Simulation summary

formula; symmetry; case; method; remark; calculated energy gap [eV]; measured
tetragonal AgCuInAlTe4; I-4; -; HSE06+D3; -; 1.56; -
GeTe; F-43m; -; HSEsol; -; 0.00; GeTe (R3m): optical gap 0.5 eV
quadruple perovskite SmCu3Mn4O12; Im-3; -; r²SCAN; 4f levels left out; 0.00; -
tetragonal Li2PbGeS4; I-42m; -; HSE06; -; 3.06; band gap 2.41 eV
monoclinic perovskite BiScO3; -; start: r²SCAN; GW (G0W0 from r2SCAN); -; 4.24; -
orthorhombic Mg3(BO3)2; Pnnm; -; DD-RSH-CAM; -; 9.70; -
huntite-type TmAl3(BO3)4; -; -; HSE06; 4f levels left out; 7.64; -
Sc24In7GaS48; R3; -; r2SCANh; -; 2.27; -
monoclinic BiCuTe; C2/m; -; r2SCAN+rVV10; -; 0.00; -
Li2CaO2; P-3m1; -; HSE06; -; 6.38; -
orthorhombic Y2Pt3In5; Cmc2_1; -; r²SCAN; -; 0.00; -
Sc7Ga2Te2; Imm2; -; PBEsol; -; 0.00; -
monoclinic Ag2HgSiSe2S2; C2; -; G0W0 with spin-orbit coupling; -; 1.46; -
InVO4; Cmcm; -; HSE06; -; 4.83; -
monoclinic Ho4Pd3AgAs4; Pm; -; r²SCAN; 4f levels left out; 0.00; -
rhombohedral BaSr8Ca18O27; R-3m; -; G0W0 with spin-orbit coupling; -; 5.77; -
tetragonal La2Mn3ZnGe4; P4_2/mcm; -; r²SCAN; -; 0.00; -
cubic Zn3BeSe4; P-43m; -; HSE06+D3; -; 3.15; -
trigonal LaCuCdP2; P3m1; -; HSE06; -; 0.56; -
monoclinic Li2Sn2S3; C2/m; -; HSE06; -; 0.72; -
InSiSe3; P-31m; -; G0W0 with spin-orbit coupling; -; 1.86; -
orthorhombic Mg2SiO4; Cmc2_1; -; HSE06; -; 6.75; Mg2SiO4 (forsterite, Pnma): band gap 7.8 eV
hexagonal Zn2Ti3O8; P6_3mc; -; DD-r2SCANH with spin-orbit coupling; -; 4.51; -
tetragonal Li2BaGeS4; I-42m; -; r²SCAN; -; 2.58; band gap 3.66 eV (powder)
triclinic RuMo2Te4; P1; -; HSE06; -; 0.54; -
monoclinic Ba16Ti7SnSe32; Cm; -; HSEsol; -; 2.63; -
rhombohedral ZnInAsTe; R3m; -; evGW0; -; 1.11; -
triclinic Mg8AlSb7F40; P1; -; HSE06; -; 5.65; -
Nb6V3Ni3C2; Imm2; -; r²SCAN; -; 0.00; -
monoclinic NaAl(SO4)2; C2/m; -; HSE06; -; 7.85; -
orthorhombic Mg3TiO2(BO3)2; Pmc2_1; -; HSE06; -; 4.14; -
monoclinic Zn8ZrSn15O40; Cm; -; r2SCANh; -; 2.78; -